DFT results

With LAK, we obtain for neutral As on the Bi site in rhombohedral Bi2AsSe (No. 166) (28-atom cell) a density of states within about 0.4 eV of the Fermi level of 0.460 states/eV per atom.

Calculations on monoclinic Ge4N4SO (No. 8) with optB88-vdW yield a mean electron effective mass of 0.32 m_e.

Calculations on tetragonal Ag2CuSbTe4 (No. 121) with optPBE-vdW yield a density of states within about 0.2 eV of the Fermi level of 0.440 states/eV per atom.

Calculations on tetragonal Sr2PtNSb (No. 123) with DFT (r2SCAN) yield a lattice constant a of 5.725 Å and a lattice constant c of 3.765 Å.

With DFT (PBEsol), we obtain for hexagonal ScMn6Sn6 (No. 191) a lattice constant a of 5.327 Å and a lattice constant c of 8.795 Å. When it is measured, a = 5.489, c = 8.989 Å.

Calculations on Sn at the Sb position in tetragonal MgAuSb (No. 119) (under -2% of biaxial strain in the (001) plane, 25% Sn) with DFT (PBEsol) yield a density of states within about 0.4 eV of the Fermi level of 0.190 states/eV per atom.

Calculations on the (11-20) surface of trigonal LaAu2ZnAl2 (No. 164) (8.8 Å film) with DFT (r2SCAN) (remark: doubtful) yield a density of states within about 0.2 eV of the Fermi level of 0.528 states/eV per atom.

Calculations on the (010) surface of orthorhombic Ca2AuGa (No. 38) (8.2 Å film) with PBEsol+D3 (remark: doubtful: it includes the strain energy of another functional's geometry) yield a surface energy of 0.99 J/m2.